## monoclinic Sc3AsS3 [Cm]
v2-sregTM results
remark: doubtful
conduction-band effective mass: 3.09 m₀

## rhombohedral BeZn6Se7 [R3m]
optB88-vdW results
computed band gap: 1.32 eV

## rhombohedral Nb3Mo2Cu2 [R3m], at 3 gigapascals
DFT-r2SCAN results
mean atomic volume: 15.7 Å³/atom

## trigonal ScSiSe3 [P-31m]
PET-OMAD-S+D3(BJ) (machine-learned potential) results
formation energy: -1.04 eV/atom

## hexagonal Zr3Pt3Ge2Si [P-62m]
MACE-MPA-0 (machine-learned potential) results
G_VRH: 69.18 GPa
Hill-averaged Young's modulus: 181.9 GPa
C11: 244.5 GPa
C12: 119.8 GPa
C13: 132.8 GPa
C33: 212.6 GPa

## monoclinic Nb2Se3 [P21/m]
DFT-PBEsol results
mean atomic volume: 19.4 Å³/atom
measured: volume 20.02 Å³/atom (diffraction)

## monoclinic Sb4SSe5 [C2/m]
PET-OMAD-S (machine-learned potential) results
G_VRH: 17.27 GPa
Hill-averaged Young's modulus: 43.90 GPa
Poisson's ratio ν_H in the Hill approximation: 0.271
longitudinal wave speed c_L in a polycrystal: 3.136 km s⁻¹
transverse wave speed c_T in a polycrystalline solid: 1.758 km s⁻¹
θ_D^el: 193.8 K

## tetragonal LaY4 [I4/m]
rVV10 results
computed band gap: 0.00 eV